Simulation summary

[MACE-MPA-0 (machine-learned potential)] O2Sn (space group No. 154): V/N = 19.4 Å^3/atom; vs experimental value: O2Sn (P42/mnm): volume 11.92 Å³/atom (diffraction)
[r2SCAN+SOC] Be2Pb3S3Se2 (space group No. 166): V/N = 21.3 Å^3/atom
[BEEF-vdW] MoS3SnTe (space group No. 156): V/N = 25.4 Å^3/atom
[PBEsol] In2SbTe (space group No. 123): V/N = 28.2 Å^3/atom
[r2SCAN] Nb2Pd3 (space group No. 71), under uniaxial strain of +1.5% in the [010] direction: V/N = 15.9 Å^3/atom
[r2SCAN+D3(BJ)] AuS (space group No. 12): V/N = 21.6 Å^3/atom
[r2SCAN] O2Ti3VZr2 (space group No. 44): V/N = 14.4 Å^3/atom
[PBEsol] LiInSeS (space group I212121): V/N = 24.0 Å^3/atom
[EAM (force field)] MoTa2Ti (space group No. 71): V/N = 17.2 Å^3/atom
[PBEsol] Au3Zn2 (space group No. 12): V/N = 15.7 Å^3/atom
[PET-OMat-S (machine-learned potential)] CsAgMgTe2 (space group I-4m2), +1.5% uniaxial strain along [100]: V/N = 35.0 Å^3/atom
[r2SCAN+SOC] AlIn3P2Sb2 (space group No. 25): V/N = 28.7 Å^3/atom
[HSE06] Au4Sc (space group No. 87): V/N = 17.7 Å^3/atom
[PET-MAD-S 1.6 (machine-learned potential)] PtSSi (space group No. 29): V/N = 16.4 Å^3/atom
[HISS] Ga3HfNb2Ni6 (space group No. 71): V/N = 13.1 Å^3/atom
[r2SCAN-L] Sc3AlO (space group Pmmm): V/N = 17.0 Å^3/atom
[rigid-ion Morse (force field)] Al2O4Sr (space group No. 11): V/N = 11.1 Å^3/atom; vs experimental value: Al2O4Sr (P21): volume 13.71 Å³/atom (diffraction)
[r2SCAN] In2N4ScY (space group No. 12): V/N = 12.9 Å^3/atom
[PET-OMat-S (machine-learned potential)] Al2CaMg2 (space group No. 139): V/N = 24.2 Å^3/atom
[PET-OMat-S (machine-learned potential)] LaOsSi3 (space group I4mm): V/N = 18.5 Å^3/atom
[PET-OMat-S (machine-learned potential)] AuNi2Zn (space group No. 119): V/N = 13.2 Å^3/atom
[PET-MAD-S 1.6+D3(BJ) (machine-learned potential)] Na8S3Se (space group No. 221): V/N = 23.0 Å^3/atom
[PBEsol] Ag4BrCl3 (space group No. 121), under uniaxial strain of +0.75% in the [001] direction: V/N = 26.3 Å^3/atom
[PBEsol] hexagonal Pd2Ge (space group P-62m), +2% biaxial strain in the (0001) plane: V/N = 14.7 Å^3/atom